Task: estimate the PET-OMAD-S (machine-learned potential) result for cubic ZnTe ((001) plane strained biaxially by +1.5%).
Answer: volume 28.4 Å3/atom
When unstrained ZnTe (F-43m) is measured, the volume is 28.08 Å³/atom (diffraction).

Q: What does DFT (PBEsol) give for Ga4Sb3As [P-43m]?
A: The electronic density of states near the Fermi level (within about 0.4 eV) is 0.040 states/eV per atom, the VRH shear modulus G is 32.77 GPa, the modulus of elasticity (Hill average) is 82.04 GPa, the highest zone-center phonon frequency of the computed cell is 230.2 cm-1, the enthalpy of mixing ΔH_mix from the F-43m end members GaSb and GaAs is 21.43 meV atom⁻¹ and the Hill-averaged Poisson ratio is 0.252.